compound  symmetry  case  functional  result  measured
tetrataenite (NiFe)  -  -  LDA  atomic volume 10.3 A^3/atom  volume 11.49 Å³/atom (diffraction)
MgRuZn  Imma  -  PET-OMat-S (machine-learned potential)  ΔH_f -0.11 eV/atom  -
tetragonal Hf₂PtPd  #123  -  LDA  electronic density of states near the Fermi level (within about 0.2 eV) 0.861 states/eV per atom; ⟨v_F⟩ 5.640 10⁵ m/s  -
rhombohedral RbRhS₂  #160  -  MS1  atomic volume 21.5 A^3/atom  -
tetragonal BeAg₂GeTe₄  #121  in the BeAg₂SnTe₄ lattice  PET-OMAD-S (machine-learned potential)  lowest zone-center optical phonon frequency (negative if imaginary) 47.44 cm^-1  -
LaYW2N6  Amm2  -  r²SCAN  calculated VBM–CBM gap 1.53 eV  -
tetragonal In₂AsP  #123  -  r²SCAN  electronic density of states near the Fermi level (within about 0.4 eV) 0.487 states/eV per atom; highest phonon frequency at q = 0 for the cell used in the calculation 222.3 cm^-1; mixing energy relative to InP and InAs in the Fm3̄m structure 11.89 meV per atom  -
ZrCoGa5  P4/mmm  -  GGA-PBEsol  ρ(300 K) 16.2 μΩ-cm  -